* Ba₄Sr₆CoPd (Pmmm): MACE-MPA-0 (machine-learned potential) volume 49.1 Å³ per atom
* Se (R-3m): LDA volume 23.7 Å³ per atom [experiment: Se (P21/c): volume = 29.81 Å³/atom (299 K, diffraction)]